First-principles data

CdZnSnF6 in P-421m
functional: DFT-r2SCAN
energy above the convex hull of competing phases: 58 meV atom⁻¹

CsNi5InSe2 (001) in P4/mmm, #123, another cut, no spin
functional: DFT-PBE
γ_surf: 0.53 J m⁻²

Gd4RuP3 in Pm-3m, #221
functional: DFT-r2SCAN
remark: the magnetic order is undecided
magnetization M: 3.44 μB per atom

alpha-KHF2 in I4/mcm, (112) surface
functional: r2SCAN+rVV10
ionization potential (IP): 7.79 eV

RbBF4 in P-43m
functional: DFT-r2SCAN
calculated density: 2.99 g/cc
cohesive energy of the solid: 4.98 eV per atom

zinc aluminate spinel
functional: DFT-PBEsol
cell volume per atom: 9.5 Å^3/atom
experiment: volume 9.46 Å³/atom (diffraction)

Ba in 30 nm of Ga24In12N36
functional: HSE06 with charge correction
Et − Ev: 1.072 eV

H3C–Si(μ-O)Si(NH)–CH3 dimer unit
functional: VASP (PBE, initial state)
Si 2p CLS (right atom): 0.36 eV

LiMgPd in Cmmm
functional: DFT-r2SCAN
magnetization M: 0.00 μB per atom

ZnAl2Rh2O7 in R3m
functional: DFT-r2SCAN
energy above the convex hull of competing phases: 31 meV atom⁻¹

Na3RhF6 in P21/c
functional: DFT-HSE06
theoretical electronic band gap: 4.68 eV

sodium disilicate in P2_1/c, #14
functional: DFT-r2SCAN
theoretical direct gap Eg^dir: 5.27 eV